rVV10 run on C₄H₁₀N₂O₄ (Pccn, No. 56), -2% (010) biaxial strain finished: volume per atom = 8.3 Å^3/atom [lab value: unstrained C4H10N2O4 (Pccn): volume = 8.60 Å³/atom (293 K, diffraction)]
GFN1-xTB (tight binding) run on AlGa₂As₃ (Cmc2₁, No. 36), -0.5% uniaxial strain parallel to [100] finished: volume per atom = 23.2 Å^3/atom
GGA-PBEsol run on Al₄Co₃Ag (P4/mmm, No. 123) finished: volume per atom = 12.4 Å^3/atom
GGA-PBEsol run on NaCl-type InAs finished: volume per atom = 22.5 Å^3/atom [lab value: InAs (F-43m): volume = 27.79 Å³/atom (diffraction)]